Calculated properties

According to DFT-PBE, an Al_Zr[0] center in rhombohedral Zr2Al4C5 (R-3m, No. 166) (supercell of 44 atoms) has a density of states within about 0.4 eV of the Fermi level of 0.155 states/eV per atom.

At the DFT-PBEsol level, N substituting for O (next to 1 Cu) in Cu2ScAlO4 (P-3m1) (1 in 16) shows a substitution energy of 4.65 eV.

According to DFT-r2SCAN, a Ni_Ag center in monoclinic Cd2AgCCl (Pm, No. 6) (1 out of 6) has a substitution energy of 0.07 eV.

According to SevenNet-l3i5 (machine-learned potential), Ag3AsO4 (P-43n) has a volume of 15.2 Å³ per atom. Experimentally, it has a volume of 14.31 Å³/atom (diffraction).